crystal  space group  system  method  remark  low-frequency dielectric constant  expt.
β-trisilicon tetranitride  P6₃/m  +1.12% shear deformation between [0001] and [1-100]  DFT-r2SCAN  -  7.7  unstrained Si3N4 (P63/m): static permittivity 7.9 (ceramic, hot-pressed, at 10 GHz)
CdLu₂SiO₆  R-3  -  DFT-PBEsol  -  15.1  -
Ba₄SbICl₄  Cm  -  DFT-PBEsol  -  9.7  -
AgCNS  R3m  -  DFT-PBEsol  -  5.7  -
Ca₃MgO₄  Cmmm  -  DFT-PBEsol  -  18.4  Ca3MgO4 (alloy, Fm-3m): static permittivity 10 (film, 15 nm, capacitance-voltage)
Be2ZnSe2Te  I-4m2  -  DFT-PBEsol  -  9.0  -
La₂C₂N₄ClF  Pm  -  DFT-PBEsol  -  14.0  -
SnSi₄C₅  I-4m2  -  DFT-PBEsol  doubtful  11.3  -
AgAlS₂ (silver thioaluminate)  P-4m2  -  r²SCAN+D3(BJ)-ATM  -  7.5  -
Li₂InGaSe₄  I-4  +3% uniaxial deformation along [001], cell otherwise fixed  DFT-PBEsol  -  9.1  -
FrScSe₂  R-3m  in the unit cell of FrLuSe₂  r²SCAN+D3(BJ)-ATM  -  16.6  -
CdZnTe₂  Pmc2₁  -  DFT-r2SCAN  -  10.4  -
MgCdPbZnSe₄  I-4  -1% uniaxial strain parallel to [110]  DFT-r2SCAN  -  10.4  -
LiSrRhF₆  P312  -  DFT-r2SCAN  -  6.2  -
K₃HCl₂  P-3m1  in the unit cell of Rb₃HCl₂  DFT-PBEsol  -  11.2  -
LiYTe2  P-3m1  -  DFT-PBEsol  -  20.3  -